Computed values

PW91 gives CoRuAl2 in P4/mmm, tetragonal a density of states within about 0.2 eV of the Fermi level of 0.557 states/eV per atom and a mean Fermi velocity of 3.892 10⁵ m/s.
WC predicts that a (100)-oriented slab of WMoSi4 (~8 Å thick ({001} of the parent tetragonal lattice)) has a density of states within about 0.2 eV of the Fermi level of 0.565 states/eV per atom.
DFT (PBEsol) gives MgSnO3 in C2/m, monoclinic a lattice constant a of 12.68 Å, a lattice constant b of 3.227 Å, a lattice constant c of 6.244 Å, a density of 5.150 g/cm³, a mean distance to the nearest neighbour of 1.964 Å and a β of the conventional cell of 105.5 °.
DFT (PBE) predicts that β-Sn3N4 has a formation energy of 0.35 eV per atom.
DFT (r2SCAN) predicts that a (111)-oriented slab of Mo (approx. thickness 10 Å, Nb instead of the outermost Mo) has a density of states within about 0.2 eV of the Fermi level of 0.918 states/eV per atom.
revTPSS predicts that Sr2Ca2SnGe in Pmn2_1, orthorhombic (remark: doubtful: it includes the strain energy of another functional's geometry) has a formation energy of -0.69 eV per atom.
DFT (PBE) predicts that the point defect B_{Si} (site 1 of 3) in Ge5Si3 in R3m, rhombohedral (1 out of 12) has a theoretical widest gap near the Fermi level of 0.410 eV and a theoretical gap between filled and empty levels of 0.000 eV.
DFT (r2SCAN) gives the point defect Va_{O} (q = 0) in corundum-type In2O3 (40-atom simulation cell) a mean outward shift of the defect site's first shell of neighbours of -0.048 Å and a largest shift of a host atom of 0.216 Å.
HSE06@PBE predicts that MgSnSi2O6 in C2/c, monoclinic has a theoretical band gap of 4.32 eV.
LDA+U predicts that the (100) CuV2O6 surface in P-1, triclinic (13.8 Å thick film) has a largest spin moment on one atom of 0.631 μB.
optB88-vdW predicts that a sheet of HfZrS4 in P2/m (3 layers) has an ionization energy of 6.79 eV.
DFT (PBEsol) gives a sheet of W4TeSe7 (remark: doubtful) an ionization energy of 4.95 eV.
DFT (PBE) gives willemite-II Si3N4 a volume of 9.8 Å³ per atom. In the lab, Si3N4 (P63/m) shows a volume of 10.40 Å³/atom (295 K, diffraction).
PET-OMAD-S (machine-learned potential) gives ScGaN2 in P4/mmm, tetragonal an energy of mixing from ScN and GaN in the Fm-3m structure of 88.25 meV/atom.
WC gives NbZr2TiSi4 in Pm, monoclinic a theoretical band gap of 0.00 eV.
DFT-LDA gives the (11-20) Al2PAs surface in R3m, rhombohedral (17.8 Å thick film) an electron affinity of 4.60 eV.
LAK predicts that Pb6S5Se in P-3m1, trigonal has a theoretical smallest direct gap of 1.104 eV.
PBEsol+D3 gives Ca2NH in P-3m1, trigonal (remark: doubtful: it includes the strain energy of another functional's geometry) a formation energy of -0.84 eV per atom.
DFT (PBEsol) predicts that the (11-20) Al2PSb surface in P3m1, trigonal (10.2 Å thick film) has a surface energy of 0.55 J/m².
DFT (PBEsol) predicts that Fe substituting for Pt (next to 4 Co, 4 Ni and 4 Pt) in MnCoPt3Ni3 in P4mm (8.33% Fe) has a density of states within about 0.4 eV of the Fermi level of 1.179 states/eV per atom, a spin polarisation near the Fermi level of -33.62 %, a net spin moment of the cell of 34.94 μB and a largest spin moment on one atom of 3.381 μB.
DFT (PBEsol) gives HfRuP in P31m, trigonal a density of states within about 0.4 eV of the Fermi level of 0.495 states/eV per atom.
revPBE gives RbH2PO4 in P2_1/m, monoclinic (remark: doubtful: it includes the strain energy of another functional's geometry) a formation energy of -1.72 eV per atom. Experimentally, RbH2PO4 (I-42d) has a formation enthalpy of -1562.9 kJ/mol (298 K).
SCC-DFTB (tight binding) gives hcp Ag in P63/mmc a density of states within about 0.2 eV of the Fermi level of 0.351 states/eV per atom and a mean Fermi velocity of 11.25 10⁵ m/s.
DFT (PBE) gives InAl5N6 in P3m1, trigonal a theoretical widest gap near the Fermi level of 1.402 eV and a theoretical gap between filled and empty levels of 1.402 eV.